DFT results

According to HSE06, ZrPt6Ag [P4/mmm] (+1.2% biaxial strain in the (001) plane) has a DOS within ~0.2 eV of EF of 0.644 states/eV per atom.

At the PBEsol level, orthorhombic PdNi3B2 (palladium nickel boride) [Fmm2] shows a DOS within ~0.2 eV of EF of 0.575 states/eV per atom.

According to PBEsol, orthorhombic intermetallic Ti5Ga3 [Cmmm] has a DOS within ~0.2 eV of EF of 0.869 states/eV per atom, a shear modulus (VRH average) of 53.18 GPa, an E_VRH of 140.2 GPa, a νH of 0.318, a speed of sound (longitudinal, polycrystalline) of 5.754 km/s and a polycrystalline shear wave velocity of 2.974 km/s.

According to LDA, trigonal intermetallic Au3In2 [P-3m1] has a DOS within ~0.2 eV of EF of 0.289 states/eV per atom.

At the r2SCAN level, tetragonal intermetallic Ti5Nb4Ir [P4/mmm] shows a DOS within ~0.2 eV of EF of 1.461 states/eV per atom.

According to HISS, monoclinic intermetallic RhCu4Al5 [C2/m] ((010) plane strained biaxially by +4.5%) has a DOS within ~0.2 eV of EF of 0.223 states/eV per atom, an elastic strain energy of 39.35 meV atom⁻¹ and an average of the two in-plane principal stresses (tension taken as positive) of 8.743 GPa.

According to HSE06, MnPtCu2 [P4/mmm] has a DOS within ~0.2 eV of EF of 0.160 states/eV per atom, an electron spin polarization in an energy window around EF of -4.95 % and a highest spin moment of any atom of 4.345 Bohr magnetons.

At the HLE17 level, 1T''-NbTe2 ((100) plane strained biaxially by -1%) shows a DOS within ~0.2 eV of EF of 0.472 states/eV per atom.

At the PBEsol level, YTe [P63/mmc] (on the lattice of ScTe) (remark: doubtful) shows a DOS within ~0.2 eV of EF of 0.357 states/eV per atom.

According to PBEsol, Ti3Co2NiSi3 [Cm] (+0.75% biaxial strain in the (001) plane) has a DOS within ~0.2 eV of EF of 0.630 states/eV per atom, an elastic strain energy of 1.023 meV atom⁻¹ and an average of the two in-plane principal stresses (tension taken as positive) of 1.426 GPa.

According to HISS, orthorhombic ordered LaGe0.25Si0.75 [Pmm2] ((001) plane strained biaxially by -1.5%) has a DOS within ~0.2 eV of EF of 0.670 states/eV per atom, an elastic strain energy of 6.457 meV atom⁻¹ and an average of the two in-plane principal stresses (tension taken as positive) of -2.668 GPa.

According to vdW-DF-C09, trigonal Sn3S2Te4 [P3m1] (keeping the Zr3S2Te4 lattice) has a DOS within ~0.2 eV of EF of 0.373 states/eV per atom.

At the TPSS level, hexagonal FeCoSi (iron cobalt silicide) [P63/mmc] shows a DOS within ~0.2 eV of EF of 0.943 states/eV per atom, an electron spin polarization in an energy window around EF of -46.10 % and a highest spin moment of any atom of 2.092 Bohr magnetons.

According to HSE06, hexagonal MgInB4 (magnesium indium boride) [P6/mmm] has a DOS within ~0.2 eV of EF of 0.107 states/eV per atom.

At the HSE06 level, Ru2CuAl [P4/mmm] shows a DOS within ~0.2 eV of EF of 0.441 states/eV per atom.

At the HSE06 level, rhombohedral GeBi2Se2Te2 [R-3m] (at 2 gigapascals) shows a DOS within ~0.2 eV of EF of 0.398 states/eV per atom.

According to BEEF-vdW, hexagonal Fe3Ge ((0001) plane strained biaxially by -3.6%) has a DOS within ~0.2 eV of EF of 0.621 states/eV per atom, an electron spin polarization in an energy window around EF of -34.18 %, a highest spin moment of any atom of 2.162 Bohr magnetons, an elastic strain energy of 39.66 meV atom⁻¹ and an average of the two in-plane principal stresses (tension taken as positive) of -16.10 GPa. In the lab, unstrained Fe3Ge (hexagonal kagome, Mn3Sn type, P63/mmc) shows an ordered moment of 2 μB (for Fe).

At the LDA level, TiV3Sn2Ge2 [P3m1] shows a DOS within ~0.2 eV of EF of 0.628 states/eV per atom and a highest spin moment of any atom of 0.000 Bohr magnetons.

According to PBEsol, orthorhombic intermetallic Mo2Co3Al [Cmmm] (at 6 gigapascals) has a DOS within ~0.2 eV of EF of 0.782 states/eV per atom.

At the r2SCAN level, trigonal intermetallic NiCuAl4 [P3m1] ((10-10) plane strained biaxially by -1%) shows a DOS within ~0.2 eV of EF of 0.306 states/eV per atom and an average of the two in-plane principal stresses (tension taken as positive) of -2.272 GPa.

According to r2SCAN, tetragonal intermetallic TiPd2 [I4/mmm] (at 15 gigapascals) has a DOS within ~0.2 eV of EF of 0.600 states/eV per atom and an average Fermi velocity of 3.632 10⁵ m/s.

According to PBEsol, AlB2-type USi2 (+3% biaxial (10-10) strain at constant perpendicular cell length) has a DOS within ~0.2 eV of EF of 1.874 states/eV per atom, an average Fermi velocity of 1.637 10⁵ m/s, an electron spin polarization in an energy window around EF of 50.26 %, a highest spin moment of any atom of 1.497 Bohr magnetons, an elastic strain energy of 25.43 meV atom⁻¹ and an average of the two in-plane principal stresses (tension taken as positive) of 7.290 GPa.

At the r²SCAN+rVV10 level, monoclinic TaMo2Te6 (tantalum molybdenum telluride) [C2/m] shows a DOS within ~0.2 eV of EF of 0.302 states/eV per atom.

According to LAK, rhombohedral intermetallic TiMo3 [R-3m] ((11-20) plane strained biaxially by +3%) has a DOS within ~0.2 eV of EF of 0.769 states/eV per atom and an average Fermi velocity of 5.326 10⁵ m/s.